compound & symmetry & case & theory & result & measured \\
\hline
LaAuSTe & R3̄m & - & r2SCAN+D3(BJ) & lattice constant a 4.659 Å; lattice constant c 35.90 Å; density 7.317 g/cm³; mean distance to the nearest neighbour 2.761 Å & - \\
AuP₃O₈ & C2/m & - & TPSS & mean electron effective mass 0.60 m_e & - \\
ε-TiO & - & - & HSE03 & density of states within about 0.2 eV of the Fermi level 0.073 states/eV per atom & - \\
BaTiS4 & C2/c & - & MACE-MPA-0 (machine-learned potential) & shear modulus (Hill average) 10.04 GPa; Young's modulus (Hill average) 27.60 GPa; Poisson's ratio (Hill average) 0.374; longitudinal speed of sound in a polycrystal 3.998 km/s; transverse speed of sound in a polycrystal 1.794 km/s; elastic Debye temperature 198.9 K & - \\
InBiNb₂O₈ & I4̄ & - & r2SCAN & volume 12.4 Å³/atom & - \\
TiCo₂P₂ & I4/mmm & - & MACE-MPA-0 (machine-learned potential) & bulk modulus 207 GPa & - \\
BePb₃S₄ & I4̄2m & - & r2SCAN & formation energy -0.53 eV/atom & - \\
Zn₃V₂O₈ & R3̄m & (0001) in-plane biaxial strain of +2%, no out-of-plane cell relaxation & RS-DDH & theoretical band gap 5.21 eV & unstrained Zn3V2O8 (Cmce): band gap 2.96 eV (powder, UV-vis absorption edge with integrating sphere) \\